Calculated properties

At the Boltzmann equation in PET-MAD, on a structure that the potential relaxed and DFT didn't level, InCdPS in Cm, #8 (temperature: 300) shows a coherence fraction κ<sub>C</sub>/κ<sub>L</sub> at 300 K (MLIP, BTE) of 1.20 %, a relative contribution of four-phonon processes to the scattering of heat-carrying modes at 300 K, from the Boltzmann transport equation with a machine-learned potential of 19.2 %, a phonon mean free path at 50% cumulative lattice thermal conductivity at 300 K (BTE, machine-learning potential) of 187.8 nm, an a-axis lattice thermal conductivity at 300 K (BTE, machine-learned potential) of 10.34 W/m-K, a b-axis lattice thermal conductivity at 300 K (machine-learned interatomic potential, phonon BTE) of 7.88 W/m-K and a κ<sub>ph</sub> ∥ c (300 K, BTE, ML potential) of 9.71 W/m-K.
At the DFT-r2SCAN level, Al<sub>8</sub>GeO<sub>14</sub> in Pmc2<sub>1</sub>, #26 shows a magnetic moment per atom of 0.0 μB/atom.
At the r²SCAN+rVV10 level, Ca3In4Sn in Cmcm shows a B<sub>0</sub> of 44 GPa.
At the r²SCAN+rVV10 level, bcc Bi shows a B<sub>0</sub> of 59 GPa. As measured, Bi (R-3m) has a bulk modulus of 33 GPa (298 K).
At the Meep, on r²SCAN+U with the gap of HSE06 level, Fe4Ti2O9 in Cc shows a wire-grid polarisation extinction ratio for 248 nm light of 25.5 dB and a TM transmittance of the wire-grid polarizer at 248 nm of 49 %.
At the r²SCAN, at 300 K with vibrations level, SnNi in P6<sub>3</sub>/mmc, #194 shows a V(300 K) from r2SCAN with phonon contributions of 17.19 Å³/atom. Experiment gives it a volume of 18.18 Å³/atom (diffraction).
At the DFT-r2SCAN level, the (11-2) surface of Ca4Al2Si2O11 in Cc (remark: may be polar) shows a surface energy γ of 1.4 J m⁻².
According to r²SCANh, Zr<sub>2</sub>SrRaO<sub>6</sub> in P4/mmm, #123 has a calculated energy band gap of 4.7 eV.
At the DFT-r2SCAN level, Pt<sub>7</sub>Mn in Fm-3m, #225 shows an absolute ratio of negative- to positive-Grüneisen mode contributions to thermal expansion at 300 K, calculated with r²SCAN of 0.00 %, a mean linear thermal expansion coefficient at 300 K within the full quasi-harmonic approximation (r2SCAN) of 10.3 10⁻⁶/K and an absolute deviation of the average CLTE at 300 K from 21 × 10⁻⁶/K, calculated with r²SCAN of 11.4 10⁻⁶/K.
At the DFT-r2SCAN level, Sr2PdCu in P21/m shows a mass per unit volume of 5.17 g/cm3, a formation energy with respect to competing phases of 8 meV/atom, an atomization energy per atom of 3.25 eV atom⁻¹ and an electronic DOS g(E<sub>F</sub>) of 0.45 per eV per atom.
According to Boltzmann equation in r²SCAN+rVV10, Bi<sub>2</sub>OSe<sub>2</sub> in P4/nmm, #129 has an off-diagonal fraction κ<sub>OD</sub>/κ<sub>L</sub> at 300 K (BTE, r2SCAN) of 10.00 %, an average relative linewidth ⟨Γ/ω⟩ at 300 K from the r2SCAN phonon Boltzmann equation of 5.70 % and a κ<sub>l</sub>,avg (300 K, phonon BTE, r2SCAN) of 1.84 W/m-K.
At the Meep, on r²SCAN level, SrRh2Ge2 in I4/mmm shows a WGP extinction ratio at λ = 365 nm of 23.4 dB and an optical transmittance of the wire grid at a wavelength of 365 nm of 65 %.
At the PBE0, of the electrons alone, at long wavelengths level, ordered Ba<sub>0.2</sub>Sr<sub>0.8</sub>O in C2/m, #12 shows a refractive index anisotropy (Δn) of 0.000 and an optical index n of 1.853.
According to r²SCAN, from the optical spectrum, Zn<sub>3</sub>PtSr<sub>2</sub> in Cm, #8 has a plasma frequency of the conduction electrons of 3.95 eV.
At the a fit to the RPA's screening (on r²SCAN's bands) level, TiGeO4 in I41md shows a screening parameter μ of 1.47 Å⁻¹.
At the DFT-r2SCAN level, the (0001) surface of Zr8C3O2 in R-3m shows a surface energy γ of 1.7 J m⁻².